TASK run on tetragonal Al4 Co6 Mn1 V1 [#139] (remark: doubtful) finished: magnetic moment = 0.55 μB/atom
r2SCAN+rVV10 run on cubic Fe1 O6 Sr2 Zr1 [#225] (remark: doubtful: the run may have ended in a false, metastable or unconverged electronic or spin state) finished: magnetic moment = 0.20 μB/atom
PBEsol+SOC run on Na2MnSnSTe3 [Cm] finished: magnetic moment = 0.53 μB/atom
DFT-HSE06 run on cubic Hg1 Ni7 [#225] finished: magnetic moment = 0.57 μB/atom
DFT-PBEsol run on L21 MnFe₂Si, (110)-plane biaxial strain: +1.6%, cell clamped out of plane finished: magnetic moment = 0.75 μB/atom [experiment: unstrained MnFe2Si (Fm-3m): saturation moment per atom = 0.4625 μB (2 K, spontaneous magnetization)]
DFT-r2SCAN run on rhombohedral Cr1 F6 Ni1 [#148], lattice parameters set to NiMoF₆ values finished: magnetic moment = 0.00 μB/atom
PBEsol+U run on NiWO4 [P2/c], +1% biaxial strain in the (001) plane (remark: not the ground state) finished: magnetic moment = 0.33 μB/atom
optB86b-vdW run on tetragonal Mo1 Nb1 Si3 Ti3 [#99], lattice parameters set to Ti₃NbMoAl₃ values finished: magnetic moment = 0.13 μB/atom
rVV10 run on monoclinic Mn2 S6 Ta1 [#12] finished: magnetic moment = 0.58 μB/atom
r2SCAN-L run on cubic Al1 Co2 Cu1 [#225], lattice parameters set to Rh₂CuAl values finished: magnetic moment = 0.56 μB/atom
DFT-r2SCAN run on cubic perovskite SrFeO₃, biaxial ε∥ = +3%, (110) plane finished: magnetic moment = 0.80 μB/atom [experiment: unstrained SrFeO3 (Pm-3m): saturation moment per atom = 0.7 μB (in a saturating field, 4 K, pulsed-field magnetization along [111])]
AM05 run on orthorhombic Ag2 Ti1 [#63] (remark: not the ground state) finished: magnetic moment = 0.15 μB/atom